Calculated properties

MACE-MPA-0 (machine-learned potential) gives BaSrHf2O6 in Fm-3m (remark: without LO-TO splitting) a highest optical phonon frequency at Γ of 794 cm^-1.
GGA-PBEsol gives monoclinic MnLi2O3 (remark: not the ground state) a mean atomic volume of 8.1 A^3/atom. Experimentally, it has a volume of 8.24 Å³/atom (diffraction).
PET-OMAD-S+D3(BJ) (machine-learned potential) predicts that Al4Se3S in P3m1 (-1% biaxial strain in the (0001) plane) has a min. optical phonon freq. at Γ (imag. as negative) of 30.31 cm^-1.
GGA-PBE gives a two-dimensional crystal of Ga2In2SSe3 (biaxially strained in plane by +1.5%) an electron effective mass of 0.19 m0.
r2SCAN meta-GGA predicts that ZnSnMg2O4 in I4mm has a calculated E_gap of 2.18 eV.
PET-OMat-S (machine-learned potential) gives Ce2TeS in P4/mmm ((100) in-plane biaxial strain of -0.5%) a strain energy E_s of 0.394 meV/atom and a direction-averaged in-plane stress σ_ip (positive for tension) of -0.459 GPa.
r2SCAN meta-GGA predicts that Ti2PbSiO6 in P4/mmm has a mean atomic volume of 11.8 A^3/atom.
PBE+D3 gives HT-clinoenstatite MgSiO3 (-1% strain applied along the [001] axis) a calculated smallest direct gap of 4.644 eV. In the lab, unstrained MgSiO3 (enstatite, Pbca) shows a band gap of 8.8 eV (300 K, normal-incidence specular reflectance).
MACE-MPA-0 (machine-learned potential) gives ZnMgO2 in P3m1 ((11-20) in-plane biaxial strain of +3%, no out-of-plane cell relaxation) a min. optical phonon freq. at Γ (imag. as negative) of 122.0 cm^-1.
PET-OMat-S+D3(BJ) (machine-learned potential) predicts that Pd3Nb2Te8 in Pbam (remark: without LO-TO splitting) has a highest optical phonon frequency at Γ of 248 cm^-1.
rSCAN predicts that MgO in F-43m has a calculated smallest direct gap of 4.342 eV. Experimentally, MgO (rock-salt, Fm-3m) has a band gap of 8.0 eV (approximate value).
GGA-PBE predicts that InSc2Y2N5 in I4/mmm ((001) in-plane biaxial strain of +1%, no out-of-plane cell relaxation) has a strain energy E_s of 3.046 meV/atom and a direction-averaged in-plane stress σ_ip (positive for tension) of 3.801 GPa.
DFT-LDA predicts that Al4N2PAs in Imm2 has a formation energy of 0.08 eV atom⁻¹.
r2SCAN+rVV10 gives ScB2N3 in C2/m (on the lattice of AlB2N3) an average nearest-neighbor distance ⟨d_NN⟩ of 1.514 Å and an average distance from the Sc site to its 3 nearest neighbors of 2.013 Å.
DFT-LDA predicts that NbSeTe in P-6m2 (P-6m2 ordering, 30% unlike pairs) (remark: doubtful) has a D(E) averaged from about 0.4 eV below to about 0.4 eV above E_F of 0.819 states/eV per atom.
GGA-PBE predicts that Cr4HfC5 in R-3m has a total magnetic moment per atom of 0.62 μ_B/atom.